BeZnO2 (space group Pmn21) was studied in HSE06@PBE, where its calculated min. direct gap equals 4.078 eV.
Within DFT (PBEsol), scandium tantalate (ScTaO<sub>4</sub>) (space group P-4m2) (remark: doubtful) is found to have an electron effective mass of 0.64 m_e.
Within PBE+D3(BJ), scandium(III) selenide (Sc<sub>2</sub>Se<sub>3</sub>) (space group R-3m) is found to have a bulk modulus B of 39 GPa.
ordered In<sub>0.5</sub>Al<sub>0.5</sub>P (space group P-4m2) was studied in B3PW91, where its calculated min. direct gap equals 2.945 eV. Experiment gives In0.5Al0.5P (alloy, F-43m) a smallest direct gap of 2.69 eV (film, 5 K).
Within DFT (PBE), BaSrZr2O6 (space group Amm2) is found to have a volume of 14.8 Å³ per atom.
Within DFT (PBEsol), VCoSi (space group Pnma) ((001) plane strained biaxially by +3%) (remark: doubtful: the average over energy may be far from the value at the Fermi level itself, and can even change the other way) is found to have a mean density of states in a window of roughly ±0.4 eV centred on E<sub>F</sub> of 0.796 states/eV per atom.
KCrVO<sub>5</sub> (space group Pmn2<sub>1</sub>) was studied in PBE+U, where its net magnetic moment μ equals 0.25 μB per atom.
Within r2SCAN meta-GGA, MgZn<sub>2</sub>Te<sub>3</sub> (space group Cm) (+1% axial strain in the [100] direction) is found to have a unit-cell parameter a of 16.52 Å, a lattice parameter b of 4.384 Å, a lattice parameter c of 10.48 Å, a volumetric mass density of 4.894 g cm⁻³, a mean nearest-neighbour distance of 2.676 Å and a minimum distance from Mg to its nearest neighbors of 2.749 Å.
antifluorite Rb2S (space group Fm-3m) was studied in DFT (PBEsol), where its volume equals 37.7 Å³ per atom. In the lab, it shows a volume of 37.31 Å³/atom (diffraction).
Within DFT (PBEsol), KNa<sub>4</sub>AuSb<sub>2</sub> (space group R-3m) is found to have a formation energy per atom of -0.44 eV per atom.
Ga4P3Sb (space group Amm2) (on the lattice of Ga4P3As) was studied in DFT-LDA, where its calculated energy gap equals 0.28 eV.
V2SeS (space group Imm2) was studied in DFT (PBEsol), where its mean density of states in a window of roughly ±0.2 eV centred on E<sub>F</sub> equals 0.812 states/eV per atom and its ⟨v<sub>F</sub>⟩ equals 3.141 10⁵ m/s.